We ran PBEsol on Cs4MgCdSi2 [C2/m] and found that its arithmetic mean of the Voigt and Reuss shear moduli is 5.79 GPa, its Young's modulus (Voigt–Reuss–Hill average) is 15.26 GPa, its Hill-averaged Poisson ratio is 0.317, its polycrystalline longitudinal elastic wave velocity vl is 2.377 km s⁻¹ and its isotropic aggregate VS is 1.230 km s⁻¹. When MnFe6Ge [P-6m2] (+3.6% uniaxial strain along [11-20], other dimensions held) is calculated with HSE06, the calculated band gap is 0.00 eV. When BaPbTa2O6 [P4/mmm, no. 123] ((001) in-plane biaxial strain of -1%) is calculated with r2SCAN, the strain perpendicular to the (001) plane is 0.636 %. We ran PBEsol on HgBe2S2Te [P3m1] and found that its calculated band gap is 0.00 eV. We ran SevenNet-l3i5+D3(BJ) (machine-learned potential) on InAl5PAs5 [Pmm2] and found that its arithmetic mean of the Voigt and Reuss shear moduli is 30.09 GPa, its Young's modulus (Voigt–Reuss–Hill average) is 79.01 GPa, its Hill-averaged Poisson ratio is 0.313, its Vickers hardness HV from an empirical formula is 4.543 GPa, its polycrystalline longitudinal elastic wave velocity vl is 5.327 km s⁻¹ and its isotropic aggregate VS is 2.780 km s⁻¹. We ran r2SCAN-L on BaInO3 [Pm-3m] and found that its V/N is 15.2 A^3/atom. We ran rVV10 on C6H21BN3P [Cc, no. 9] and found that its lattice parameter a is 12.85 Å, its lattice parameter b is 10.83 Å, its c is 7.557 Å, its calculated density is 1.131 g cm⁻³, its average distance from each atom to its closest neighbor is 1.166 Å and its conventional-cell β is 98.58 degrees. In experiments on C6H21BN3P (Cc), a = 12.996, b = 11.174, c = 7.679 Å (single crystal, 158 K, single-crystal X-ray diffraction, on the paper's own axes). We ran PBEsol+U+SOC on URu2Si2 [I4/mmm] (remark: not the ground state) and found that its magnetization M is 0.25 μB/atom. When CO2 [R-3m, no. 166] is calculated with LDA, the V/N is 12.2 A^3/atom. When CO2 (Pa-3) is measured, the volume is 14.82 Å³/atom (150 K, diffraction). When NaFeAlH6 [P312, no. 149] ((0001) in-plane biaxial strain of +1.5%, no out-of-plane cell relaxation) is calculated with r2SCAN, the CBM effective mass is 1.09 m₀. We ran PET-MAD-S 1.6 (machine-learned potential) on MoNbSe2Te2 [P3m1, no. 156] (remark: doubtful: it includes the strain energy of another functional's geometry) and found that its formation energy per atom is -0.50 eV atom⁻¹. When Cr3Co [Pm-3n, no. 223] is calculated with PBEsol, the lattice parameter a is 4.436 Å, the calculated density is 8.177 g cm⁻³ and the average distance from each atom to its closest neighbor is 2.283 Å.